Calculated properties

Task: estimate the RPA result for matlockite-type BaClF (P4/nmm) (on the r2SCAN structure).
Answer: compression modulus 52 GPa
In the lab, it shows a bulk modulus of 45 GPa (powder, high-pressure X-ray diffraction).

Q: What does r2SCAN+D3 give for tetragonal scheelite BiVO4 (I41/a)?
A: The static ε_r is 61.3.
Experiment gives BiVO4 (C2/c) a static permittivity of 68 (ceramic, microwave frequency).

Task: estimate the PBE+D3 result for LaCuOS (P4/nmm).
Answer: ΔH_f -2.10 eV/atom

Q: What does revTPSS give for geikielite (MgTiO3) (R-3)?
A: The ΔH_f is -3.01 eV/atom.
Experiment gives it a formation enthalpy of -1576.2 kJ/mol, or -3.2672 eV/atom.

Task: estimate the rev-vdW-DF2 result for BeAlSiO4(OH) (P21/c).
Answer: a-axis lattice constant 4.655 Å, unit-cell parameter b 14.388 Å, c-axis length 4.807 Å and ∠(a, c) 100.22 degrees
When BeAlSiO4(OH) (P21/c) is measured, c = 4.633 Å (euclase, monoclinic, single crystal, 300 K, P21/a setting, single-crystal XRD, on the paper's own axes).

Q: What does PBE+D3 give for delta-YH2 (#225)?
A: The a-axis lattice constant is 5.152 Å.
Measurements on it find a = 5.208 Å (fluorite, 298 K).

Q: What does r2SCAN meta-GGA give for RbBO2 (#167)?
A: The a-axis lattice constant is 13.178 Å and the c-axis length is 7.719 Å.
As measured, RbBO2 (R-3c) has a = 13.21, c = 7.78 Å.

Q: What does r2SCAN meta-GGA give for MAX-phase Ti2GaN?
A: The a-axis lattice constant is 2.998 Å and the c-axis length is 13.253 Å.
In the lab, Ti2GaN (P63/mmc) shows a = 3.004 Å (hexagonal).

Task: estimate the revPBE result for calcite-type FeBO3 (R-3c).
Answer: highest zone-center phonon frequency with LO-TO splitting 1238 cm⁻¹

Task: estimate the AM05 result for CdI2-type TiCl2 (remark: it relaxed far from the starting structure).
Answer: a-axis lattice constant 3.220 Å and c-axis length 9.576 Å
When it is measured, a = 3.561, c = 5.875 Å.

Q: What does r2SCAN0 give for monoclinic NiP2 (C2/c) (on the r2SCAN structure)?
A: The calculated band-gap energy is 1.85 eV.
Experiment gives it a band gap of 0.5 eV (monoclinic, polycrystal, thermal gap extrapolated to 0 K, resistivity vs temperature).

Q: What does DFT-LDA give for AuTeI (P21/c)?
A: The calculated minimum vertical gap between the valence and conduction bands is 0.71 eV.
Experiment gives it an optical gap of 0.9 eV (approximate value, spectral reflectance).